Calculated properties

| Formula | Symmetry | Case | Method | Remark | Result | measured |
|---|---|---|---|---|---|---|
| ScTaP₂ | #166 | - | HSE | - | heat of formation -1.18 eV/atom | - |
| MoPt₂ | #71 | -1% uniaxial deformation along [100] | r²SCAN | - | a-axis lattice constant 2.732 Å; cell length b 3.975 Å; c lattice constant 8.308 Å; mass per unit volume 17.89 g/cm^3; mean nearest-neighbour distance 2.721 Å; shortest Mo–neighbor distance in the first coordination shell 2.732 Å | MoPt2 (Immm): a = 2.748, b = 3.915, c = 8.238 Å (diffraction, on the paper's own axes) |
| PdGeTe4 | P2/m | - | rVV10 | doubtful: it relaxed to a cell whose proportions differ from the given one's by over 8% | theoretical energy gap 0.00 eV | - |
| In₄GaAs₂Bi₃ | #160 | - | GGA-PBEsol | - | K0 43 GPa | - |
| InGa₂AlP₄ | #25 | - | r²SCAN | - | cell volume per atom 21.6 Å³ per atom | - |
| CoB | #62 | - | r²SCAN | - | density of states N(E) averaged over approximately EF ± 0.2 eV 0.191 states/eV per atom; ΔE relative to Cmcm -19.93 meV per atom | - |
| Y₂ScRh₃Ni₃In₃ | #44 | - | vdW-DF3-opt1 | - | density of states N(E) averaged over approximately EF ± 0.4 eV 0.662 states/eV per atom | - |
| Mo₃Cr | #223 | - | M06-SX | - | density of states N(E) averaged over approximately EF ± 0.2 eV 0.194 states/eV per atom | - |
| Hf₂IClBr₄ | #6 | - | HSE06+D3(BJ) | - | theoretical min. direct gap 0.849 eV | - |
| HfNb2Se6 | P-31m | - | LDA | - | theoretical energy gap 0.00 eV | - |
| Ba₂OsO₆ | #164 | - | r2SCAN+D3(BJ) | - | cell volume per atom 14.1 Å³ per atom | - |
| Sn₃Si₆C | #44 | under biaxial strain of +1% in the (001) plane | rev-vdW-DF2 | - | theoretical energy gap 0.00 eV | - |